Simulation summary

CrPdFe2Ni2 intermetallic [Imm2] was studied in PET-OMat-S (machine-learned potential) (remark: not the ground state), where its bulk modulus equals 138 GPa.
Within GGA-PBEsol, Zn2Sc2Zr intermetallic [I4/mmm] (in the unit cell of Mg2Sc2Zr) is found to have a density of states within about 0.2 eV of the Fermi level of 1.027 states/eV per atom, a Drude plasma energy (mean over directions) of 3.459 eV, a Drude plasma energy (in the basal plane) of 3.768 eV, a Drude plasma energy (along c) of 2.736 eV, a resistivity times mean free path, ρλ (mean over directions) of 14.63 10⁻¹⁶ Ω m² and a resistivity times mean free path, ρλ (in the basal plane) of 12.49 10⁻¹⁶ Ω m².
GaNbO4 [P2/c] was studied in M06, where its theoretical smallest direct gap equals 5.645 eV.
Within mBJ, Pb3SnS3Se [R3m] is found to have a hole mass (harmonic mean over directions) of 0.155 m_e.
Within HSE, In3BP3Sb [P3m1] is found to have a volume of 24.1 Å³/atom.
B2 CoFe was studied in HSE12s, where its volume equals 12.1 Å³/atom. In experiments on it, the volume is 11.66 Å³/atom (diffraction).
Within r2SCANh, B3PAsSb [P3m1] is found to have a theoretical band gap of 1.15 eV.
1T-MnSe2 (ε_biax = +1.5% in the (0001) plane) was studied in r²SCAN, where its net magnetic moment equals 1.02 μB/atom. In the lab, MnSe2 (P-3m1) shows a saturation moment per atom of 1.3 μB (monolayer, film, approximate, MBE-grown on GaSe-seeded GaAs).